r2SCAN+U predicts that monoclinic La$_2$CoRhO$_6$ (No. 14) has a closest Rh–O contact distance of 1.99 Å, a closest Co–O contact distance of 2.04 Å and a closest La–O contact distance of 2.42 Å.

Measurements on CdC5ONH5Cl2 (C2/c) find a volume of 12.86 Å³/atom (293 K, diffraction). r2SCAN+rVV10 predicts that monoclinic CdC$_5$ONH$_5$Cl$_2$ (No. 15) has a volume of 12.5 Å³ per atom.

r2SCAN predicts that the 99Ru Mössbauer spectrum of Dy5Ru19P12 (P-62m) has a site-averaged isomer shift δ$_{IS}$ (rel. to Ru metal) of -0.39 mm/s.

r2SCAN+rVV10 predicts that monoclinic Cs$_3$BAs$_2$ (No. 15) has a centre of gravity of the occupied As 4p states with respect to the top of the valence band of -1.31 eV.